First-principles data

crystal; space group; case; theory; remark; result; measured
tetradymite-type Sb2SeTe2; -; two-dimensional (2D) nanosheet, 1 monolayer; LDA (VWN); -; calculated band gap E_g 0.6 eV; bulk Sb2SeTe2 (R-3m): band gap = 0.34 eV (296 K, optical transmission)
orthorhombic AlLaO3; Imma; neutral V(La), supercell of 40 atoms; DFT-PBEsol; doubtful: the moment doesn't fit the electron count, so bands are partly filled on this k-mesh; "net spin magnetic moment per cell 0.818 μB; highest spin magnetic moment among all atomic sites 0.038 μB"; -
cubic Be4Te3Se; P-43m; -; PBE+D3(BJ)+SOC; -; mixing enthalpy with respect to F-43m BeTe and F-43m BeSe 25.53 meV per atom; -
MoO3-II; P21/m; Nb(Mo), substitution level 1/8; rev-vdW-DF2; -; "calculated widest gap in the density of states around E_F 1.362 eV; calculated energy of the lowest unoccupied state relative to the highest occupied state 0.000 eV"; undoped MoO3 (Pnma): band gap = 2.8 eV (powder, diffuse reflectance)
monoclinic CrLiSi2O6; C2/c; neutral Si(Cr), supercell of 40 atoms; DFT-HSE06; -; "net spin magnetic moment per cell 10 μB; highest spin magnetic moment among all atomic sites 3.139 μB"; -
monoclinic Zn2Cu5; C2/m; -; DFT-PBEsol; -; "cell parameter a 11.16 Å; b-axis length 2.572 Å; c lattice constant 6.292 Å; theoretical density 8.910 g cm⁻³; mean nearest-neighbor separation 2.526 Å; β (conventional cell) 112.2 degrees"; -
WS2; -; neutral S vacancy in a sheet, 36-atom cell; DFT-PBE; -; ionization potential 5.7 eV; -
tetragonal RbCsBr2; P4/mmm; -; DFT-r2SCAN; -; bulk elastic modulus 16 GPa; -